Computed values

KGaSnSe4 in I222 / r2SCAN / atomic volume: 31.9 Å³/atom
magnetite (triiron tetraoxide) in No. 227 / PBE / atomic volume: 10.5 Å³/atom [measured: volume 10.53 Å³/atom (8 K, diffraction)]
α-anhydrous beryllium sulfate / HSE06+D3 / atomic volume: 11.3 Å³/atom [measured: volume 11.59 Å³/atom (diffraction)]
potassium trihydrogen selenite in No. 60 / r²SCAN+D4 / atomic volume: 12.8 Å³/atom
Fe2BP3O12 in No. 176 / RPBE / atomic volume: 12.5 Å³/atom [measured: volume 11.49 Å³/atom (293 K, diffraction)]
InBiBa2S5 in No. 36 / revTPSS / atomic volume: 27.4 Å³/atom [measured: volume 27.36 Å³/atom (293 K, diffraction)]
chromic fluoride in No. 167 / LAK / atomic volume: 11.7 Å³/atom
CdCl2-type iron dichloride / RPBE / atomic volume: 27.6 Å³/atom [measured: volume 21.91 Å³/atom (diffraction)]
Ca2N in R-3m / optB88-vdW / atomic volume: 23.3 Å³/atom [measured: volume 24.02 Å³/atom (298 K, diffraction)]
barium zinc fluoride in No. 36 / revPBE / atomic volume: 16.4 Å³/atom [measured: volume 14.81 Å³/atom (100 K, diffraction)]
C15 Cr2Zr in No. 227 / BLYP / atomic volume: 15.6 Å³/atom [measured: volume 15.65 Å³/atom (diffraction)]
hexagonal rhenium diboride / BEEF-vdW / atomic volume: 9.2 Å³/atom [measured: volume 9.08 Å³/atom (diffraction)]
chalcopyrite zinc tin diphosphide in No. 122 / PBEsol, at 300 K with vibrations, on the crystal relaxed again in that / atomic volume: 22.4 Å³/atom
BiCu3O8Se2Cl in No. 59 / r²SCAN+rVV10 / atomic volume: 14.5 Å³/atom [measured: volume 14.73 Å³/atom (diffraction)]
Pb4Ga4GeS12 in P-421c / AM05 / atomic volume: 23.9 Å³/atom [measured: volume 23.43 Å³/atom (293 K, diffraction)]
pyrochlore yttrium dititanate / RPBE / atomic volume: 12.2 Å³/atom [measured: volume 11.70 Å³/atom (293 K, diffraction)]
VPbO3Cl in No. 62 / AM05 / atomic volume: 16.6 Å³/atom
Cd6Yb in No. 197 / PBE+D3 / atomic volume: 22.2 Å³/atom [measured: volume 22.76 Å³/atom (diffraction)]
Ba3Gd2P4S16 in Pbcn / BLYP / atomic volume: 28.2 Å³/atom [measured: volume 24.87 Å³/atom (293 K, diffraction)]
dimercury sulfate in No. 13 / AM05 / atomic volume: 17.8 Å³/atom [measured: volume 16.59 Å³/atom (295 K, diffraction)]
NiLa3 in No. 62 / AM05 / atomic volume: 28.2 Å³/atom
holmium diboride in No. 191 / LDA / atomic volume: 11.3 Å³/atom [measured: volume 11.85 Å³/atom (diffraction)]
orthorhombic disilver sulfate in No. 70 / r2SCAN / atomic volume: 13.7 Å³/atom [measured: volume 13.40 Å³/atom (diffraction)]
NdIr2 in Fd-3m / PBEsol / atomic volume: 18.2 Å³/atom [measured: volume 18.33 Å³/atom (diffraction)]
BaMgF4 in Cmc21 / PBEsol / atomic volume: 14.5 Å³/atom [measured: volume 14.47 Å³/atom (150 K, diffraction)]
Mg10Si3O18H4 in No. 34 / vdW-DF-cx / atomic volume: 9.0 Å³/atom [measured: volume 8.94 Å³/atom (diffraction)]
gillespite I (FeBaSi4O10) / optB88-vdW / atomic volume: 14.5 Å³/atom [measured: volume 14.19 Å³/atom (diffraction)]
alamosite (lead(II) metasilicate) / r2SCAN / atomic volume: 15.0 Å³/atom [measured: volume 14.93 Å³/atom (diffraction)]
CsCl-type GaRh / MS2 / atomic volume: 13.4 Å³/atom [measured: volume 13.55 Å³/atom (diffraction)]
Heusler AlHfNi2 in No. 225 / AM05 / atomic volume: 13.6 Å³/atom
inverse spinel NiFe2O4 in Imma / r²SCAN+D3 (remark: D3 may have made this false) / atomic volume: 10.2 Å³/atom
gold monoselenide in No. 12 / r²SCAN-L / atomic volume: 25.6 Å³/atom [measured: volume 23.02 Å³/atom (diffraction)]